First-principles data

We ran PBEsol on MoCo₃ [Pm3̄m] and found that its V/N is 11.2 Å3/atom. In experiments on MoCo3 (P63/mmc), the volume is 11.69 Å³/atom (diffraction).
We ran PET-OMat-S (machine-learned potential) on W3Mo [R-3m] and found that its V/N is 16.1 Å3/atom.
We ran PBE+D3(BJ) on MoW2VS8 [Pmm2] and found that its V/N is 17.1 Å3/atom.
We ran SevenNet-0 (machine-learned potential) on chalcopyrite magnesium silicon arsenide and found that its V/N is 24.1 Å3/atom.
When rhombohedral molybdenum disulfide is calculated with PBE+D3(BJ), the V/N is 17.2 Å3/atom. Experiment gives it a volume of 17.73 Å³/atom (diffraction).
We ran r2SCAN on K₄Br₃Cl [Im3̄m] and found that its V/N is 30.3 Å3/atom.
We ran PBEsol on wurtzite copper hydride and found that its V/N is 7.8 Å3/atom. In the lab, it shows a volume of 8.36 Å³/atom (diffraction).
We ran PET-MAD-S 1.6 (machine-learned potential) on In₂AlAs₃ [Imm2] and found that its V/N is 26.4 Å3/atom.
We ran PBE on tetragonal lead titanate [P4mm] and found that its V/N is 14.1 Å3/atom. When it is measured, the volume is 12.67 Å³/atom (158 K, diffraction).
When K₃B₂TaNb₂O₁₂ [Amm2] is calculated with MACE-MPA-0 (machine-learned potential), the V/N is 13.7 Å3/atom.
We ran PBE+D3(BJ) on BiSbSeTe₂ [P2/m] and found that its V/N is 30.8 Å3/atom.
When K6NbSbSe8 [R3] is calculated with PET-OMat-S (machine-learned potential), the V/N is 34.0 Å3/atom.
When NaLaHf2O6 [I-42m] is calculated with r2SCAN, the V/N is 13.2 Å3/atom.
We ran PBE on Sc₂InN₃ [I4/mmm] and found that its V/N is 12.0 Å3/atom.
We ran MACE-MPA-0 (machine-learned potential) on Sn2Si7Ge [Cm] and found that its V/N is 23.3 Å3/atom.
We ran PBEsol on TaNb₂C₃ [P3̄m1] and found that its V/N is 11.0 Å3/atom.
We ran PBE+D3(BJ) on BiSbSe₂Te [R3m] and found that its V/N is 28.9 Å3/atom.
When InGa₃O₆ [Pc] is calculated with PBE, the V/N is 10.5 Å3/atom.
We ran r2SCAN on Rb2Au2I3Cl3 [P1] and found that its V/N is 36.1 Å3/atom.
When InAlO₃ [Cm] is calculated with PBE, the V/N is 11.9 Å3/atom.
When PtCuAl₄ [I422] is calculated with LDA, the V/N is 14.9 Å3/atom.
When 4H-ZnSe [P63mc] is calculated with PBEsol, the V/N is 22.4 Å3/atom. When ZnSe (F-43m) is measured, the volume is 22.76 Å³/atom (diffraction).
We ran MACE-MPA-0 (machine-learned potential) on TiCuAl₃ [P3m1] and found that its V/N is 16.4 Å3/atom.
When rhombohedral sodium niobate [R3c] is calculated with LDA, the V/N is 11.5 Å3/atom. As measured, NaNbO3 (R3c) has a volume of 11.93 Å³/atom (84 K, diffraction).
We ran MACE-MPA-0 (machine-learned potential) on HfSnO₄ [C2/m] and found that its V/N is 14.2 Å3/atom.
When ScSbSTe₂ [R3m] is calculated with r²SCAN+rVV10, the V/N is 27.6 Å3/atom.
We ran SevenNet-l3i5 (machine-learned potential) on NbSiC₂ [R3m] and found that its V/N is 12.4 Å3/atom.
We ran PBE on Y4Bi2NbSbO14 [C2/m] and found that its V/N is 14.1 Å3/atom.
When Li₄Cd₂SiGeO₈ [Pm] is calculated with PBEsol, the V/N is 11.3 Å3/atom.
We ran LDA on CsRbSnI₆ [F4̄3m] and found that its V/N is 38.4 Å3/atom.
When InAl2Sb3 [I-4m2] is calculated with r2SCAN, the V/N is 31.3 Å3/atom.
We ran MACE-MPA-0 (machine-learned potential) on GdLi [Pm3̄m] and found that its V/N is 26.1 Å3/atom.